Calculated properties

| crystal | space group | system | method | remark | result | observed |
|---|---|---|---|---|---|---|
| AlGa₂Ni₄Gd | R3̄m | - | SevenNet-0 (machine-learned potential) | - | lowest Γ-point phonon frequency excluding acoustic modes (imaginary reported as negative) 71.23 cm⁻¹ | - |
| BiTlSTe | R3m | - | WC | - | theoretical smallest valence-to-conduction band gap at the same k-point 0.231 eV | - |
| GaSiO3 | P-31m | - | MACE-MPA-0 (machine-learned potential) | - | enthalpy of formation -2.41 eV atom⁻¹ | - |
| AlRhPtRu | F4̄3m | - | MACE-MPA-0 (machine-learned potential) | - | lowest Γ-point phonon frequency excluding acoustic modes (imaginary reported as negative) 117.3 cm⁻¹ | - |
| Mo₄W₃Nb₂ | P3̄m1 | - | HISS | - | volume 15.9 Å3/atom | - |
| Rh₃Li₂NaSe₆ | R3̄ | lattice fixed to that of NaLi₂Rh₃S₆ | hybrid DFT (HSE06) | - | conduction-band effective mass 0.45 m_e | - |
| GaB₂NSb₂ | P3m1 | - | DFT (r2SCAN) | - | volume 16.2 Å3/atom | - |
| TaHfO₄ | P4̄2₁m | - | mBEEF | - | density of electronic states g(E) within roughly 0.4 eV on either side of the Fermi level 0.488 states/eV per atom | - |
| rock salt GaTe | Fm3̄m | - | AM05 | - | density of electronic states g(E) within roughly 0.2 eV on either side of the Fermi level 0.384 states/eV per atom; mean Fermi speed 11.83 10⁵ m/s | - |
| AlTaN2O | P4mm | at 10 GPa | DFT (r2SCAN) | - | elastic stiffness coefficient c33 109.1 GPa; elastic stiffness coefficient c44 25.97 GPa; Poisson's ratio (Hill) 0.314; polycrystalline longitudinal elastic wave velocity v_l 5.621 km/s; S-wave velocity of the polycrystalline material 2.927 km/s; elastic-constant Debye temperature T_D 418.2 K | - |
| CaCoNiGe2 | I-4m2 | -3% biaxial strain in the (001) plane | DFT (r2SCAN) | doubtful | elastic strain energy 15.40 meV/atom; direction-averaged in-plane stress σ_ip (positive for tension) -5.000 GPa | - |
| In2Ge2O7 | C2/m | at 9 GPa | mTASK | - | theoretical smallest valence-to-conduction band gap at the same k-point 4.392 eV | In2Ge2O7 (C2/m) at ambient pressure: band gap = 4.43 eV |
| CrB₂ | R3̄m | (101̄0) biaxial strain, ε = -1.2% | SevenNet-0 (machine-learned potential) | - | volume 7.9 Å3/atom | unstrained CrB2 (P6/mmm): volume = 7.82 Å³/atom (diffraction) |
| wolframite-type TaGaO₄ | - | (001) biaxial strain, ε = +3% | vdW-DF-cx | - | theoretical E_g 3.49 eV | unstrained TaGaO4 (P2/c): band gap = 4.61 eV (powder, diffuse reflectance) |
| SnCuSb | I4mm | - | r2SCAN+SOC | - | density of electronic states g(E) within roughly 0.2 eV on either side of the Fermi level 0.404 states/eV per atom; mean Fermi speed 8.840 10⁵ m/s | - |
| Ni₃CoTi₄ | P1̄ | P1̄ ordered phase, 38% dissimilar pairs | DFT (r2SCAN) | - | volume 13.4 Å3/atom | - |
| C14H14N4O4 | P-1 | +3% biaxial strain in the (100) plane | vdW-DF-cx | - | theoretical E_g 1.58 eV | - |
| Mg₃Cd₄S₂Se₅ | R3m | (112̄0) biaxial strain, ε = +2.4% | DFT (r2SCAN) | - | elastic strain energy 9.411 meV/atom; direction-averaged in-plane stress σ_ip (positive for tension) 3.034 GPa | - |
| Sr2AuP | R3m | on the lattice of Ba2AuP | DFT (PBEsol) | - | compression modulus 18 GPa | - |
| CdAuF5 | P-1 | on the lattice of CaAuF5 | hybrid DFT (HSE06) | - | theoretical smallest valence-to-conduction band gap at the same k-point 4.388 eV; shear modulus (VRH average) 10.44 GPa; modulus of elasticity (Hill average) 25.51 GPa; Poisson's ratio (Hill) 0.222; polycrystalline longitudinal elastic wave velocity v_l 2.379 km/s; S-wave velocity of the polycrystalline material 1.423 km/s | - |
| IrCo₆Ge₄ | P3m1 | - | MVS | - | density of electronic states g(E) within roughly 0.4 eV on either side of the Fermi level 1.020 states/eV per atom; spin polarisation in the vicinity of the Fermi level -60.87 %; highest spin moment of any atom 2.015 μB | - |
| SrBaLiO₆At | F4̄3m | - | hybrid DFT (HSE06) | - | volume 13.8 Å3/atom | - |
| Bi₄Au₄Ca | I4/m | - | PBEsol+D3(BJ) | - | density of electronic states g(E) within roughly 0.2 eV on either side of the Fermi level 0.384 states/eV per atom | - |
| C₁₈Br₆ | Fdd2 | at p = 3 GPa | rVV10 | - | theoretical smallest valence-to-conduction band gap at the same k-point 1.276 eV | - |